We ran mBEEF on GdKS2 (R-3m) and found that its maximum local spin moment is 6.840 Bohr magnetons. When Gd2RbKSe2S2 (Pm) (superlattice, 2/2 stacking) is calculated with DFT-r2SCAN, the maximum local spin moment is 6.770 Bohr magnetons. When CuFeSr2O4 (Amm2) (superlattice, 1/1 stacking) is calculated with HISS, the maximum local spin moment is 3.486 Bohr magnetons. When xenotime-type gadolinium(III) arsenate is calculated with PBEsol+U, the maximum local spin moment is 6.849 Bohr magnetons. When MnPtSe4 (C2/m) is calculated with PBEsol+SOC, the maximum local spin moment is 3.070 Bohr magnetons and the magnitude of the largest atomic orbital magnetic moment is 0.024 Bohr magnetons. When sodium iron trifluoride (Cmcm) is calculated with DFT-HSE06, the maximum local spin moment is 3.749 Bohr magnetons. Measurements on NaFeF3 (Pnma) find an ordered moment of 4.246 μB (for Fe, 2 K, neutron powder diffraction). When LaCmBr3Cl3 (P-6) (superlattice, 1/1 stacking) is calculated with PBEsol+SOC, the maximum local spin moment is 6.487 Bohr magnetons and the magnitude of the largest atomic orbital magnetic moment is 0.097 Bohr magnetons. We ran DFT-HSE06 on CrInFBrCl (Pmmm) (superlattice, 3/3 stacking) and found that its maximum local spin moment is 3.706 Bohr magnetons. When GdLuO3 (P3m1) (1 + 1 superlattice) is calculated with DFT-HSE06, the maximum local spin moment is 6.841 Bohr magnetons. When RuCo3Y2Si2Ge2 (Pmm2) (superlattice, 1/1 stacking) is calculated with AM05 (remark: doubtful), the maximum local spin moment is 0.115 Bohr magnetons. When Eu2HFCl2 (P2_1/m) (superlattice, 2/2 stacking) is calculated with DFT-HSE06, the maximum local spin moment is 6.722 Bohr magnetons. When CdMnCs2Br6 (P-6m2) (superlattice, 2/2 stacking) is calculated with DFT-HSE06 (remark: not the ground state), the maximum local spin moment is 4.662 Bohr magnetons. When MnCuNaTeSe (P3m1) (superlattice, 1/1 stacking) is calculated with DFT-HSE06, the maximum local spin moment is 4.474 Bohr magnetons. We ran DFT-HSE06 on Ba2FeRuO6 (Fm-3m) and found that its maximum local spin moment is 4.159 Bohr magnetons. We ran DFT-r2SCAN on EuFCl (P4/nmm) and found that its maximum local spin moment is 6.598 Bohr magnetons. We ran DFT-HSE06 on NaCuMnSe2 (P3m1) and found that its maximum local spin moment is 4.467 Bohr magnetons. We ran DFT-HSE06 on DyAsO4 (I41/amd) and found that its maximum local spin moment is 4.940 Bohr magnetons. When 1T-manganese diselenide is calculated with HSEsol, the maximum local spin moment is 3.757 Bohr magnetons. In experiments on MnSe2 (pyrite, Pa-3), the ordered moment is 5 μB (for Mn). We ran PBEsol+SOC on GdInO3 (P-3m1) (2 + 2 superlattice) and found that its maximum local spin moment is 6.729 Bohr magnetons and its magnitude of the largest atomic orbital magnetic moment is 0.015 Bohr magnetons. We ran HSE03 on Bi2EuSrBa (P2/m) (superlattice, 1/1 stacking) and found that its maximum local spin moment is 6.741 Bohr magnetons. When CaCe3Se2S2 (Cmmm) (1 + 1 superlattice) is calculated with DFT-r2SCAN, the maximum local spin moment is 0.872 Bohr magnetons. We ran DFT (LDA) on TiY3O (Pm-3m) (remark: doubtful) and found that its maximum local spin moment is 0.000 Bohr magnetons. When a 2D form of chromium thiochloride (two monolayers stacked with a 180° twist, chlorine above chromium) is calculated with HISS, the maximum local spin moment is 3.025 Bohr magnetons. We ran DFT-HSE06 on CsHoS2 (R-3m) (remark: not the ground state) and found that its maximum local spin moment is 3.998 Bohr magnetons. When RhNiCs2S4 (P2/c) (superlattice, 2/2 stacking) is calculated with HISS, the maximum local spin moment is 1.360 Bohr magnetons. We ran DFT-r2SCAN on CuEuSeF (P4/nmm) and found that its maximum local spin moment is 6.563 Bohr magnetons. We ran DFT-HSE06 on copper difluoride (P4_2/mnm) and found that its maximum local spin moment is 0.856 Bohr magnetons. Experiment gives CuF2 (P21/c) an ordered moment of 0.75 μB (for Cu, at 1.9 K, by neutron diffraction, on a powder). We ran DFT-PBEsol on GdRbSeS (P2/m) and found that its maximum local spin moment is 6.929 Bohr magnetons. We ran rev-vdW-DF2 on Mo2Ni3Pt3 (R-3m) (1 + 1 superlattice) (remark: doubtful) and found that its maximum local spin moment is 0.630 Bohr magnetons. We ran r2SCANh on A-gadolinium sesquioxide and found that its maximum local spin moment is 6.779 Bohr magnetons. We ran DFT-HSE06 on FeAlAg2Cl6I2 (P1) (superlattice, 1/1 stacking) (remark: doubtful: it relaxed to a cell whose proportions differ from the given one's by over 8%) and found that its maximum local spin moment is 3.965 Bohr magnetons. We ran HSE06+D3(BJ) on VSe2 (R3m) and found that its maximum local spin moment is 1.324 Bohr magnetons.